Computed values

formula  space group  case  experiment  method  remark  calculated E<sub>g</sub> [eV]
Nb2C  P-31m  on the lattice of W2C  unstrained NbC0.5 (alloy, orthorhombic): band gap 0 eV (a metal, no gap)  LAK  -  0.00
SnSi3  P-3m1  -  -  DFT-r2SCAN  doubtful: the gap is so narrow that the bands may be crossed or inverted  0.10
K<sub>2</sub>AcSbTe<sub>4</sub>  P2/m  -  -  r²SCAN+SOC  -  1.21
zinc blende ZnO  -  +4.5% strain along [001], no Poisson relaxation  unstrained ZnO (zinc blende, F-43m): band gap 3.27 eV  PBEsol+D3  -  0.51
delafossite AgAlO<sub>2</sub>  R-3m  biaxial ε<sub>∥</sub> = +0.8%, (0001) plane  unstrained AgAlO2 (3-layer polytype, R-3m): band gap 3.2 eV (powder, diffuse reflectance)  DFT-HSE06  -  2.84
beta-CuCNS  P6<sub>3</sub>mc  under +3.6% shear between [0001] and [1-100]  unstrained CuCNS (P63mc): band gap 3.6 eV  DFT-HSE06  -  3.24
AlInGaBAs<sub>4</sub>  Pm  -  -  HSEsol  -  0.95
W<sub>2</sub>Rh<sub>2</sub>CuAl<sub>3</sub>  P4mm  -  -  vdW-DF-cx  -  0.00
AgPbBr3  Pm  +2.4% biaxial strain in the (001) plane  -  DFT-HSE06  -  3.38
MgSnAs<sub>2</sub>  Pna2<sub>1</sub>  -  -  DD-r²SCANH  -  1.55
Y<sub>6</sub>ZnHg<sub>3</sub>In<sub>2</sub>  I4mm  -  -  r²SCAN+SOC  -  0.00
NbAu<sub>4</sub>  C2/m  -  -  optB88-vdW  -  0.00
Sn<sub>2</sub>GeSi  I-42d  -  -  DFT-HSE06  -  0.60
MoCu<sub>3</sub>Al<sub>2</sub>  P4/mmm  -  -  DFT-HSE06  -  0.00
SnGe<sub>3</sub>S<sub>4</sub>  Pm  -  Ge0.75Sn0.25S (Pnma): band gap 1.4 eV (nanostructure, diffuse reflectance)  N12-SX  -  1.59
PdNiAuIn  Pmmm  -  -  HSE03  -  0.00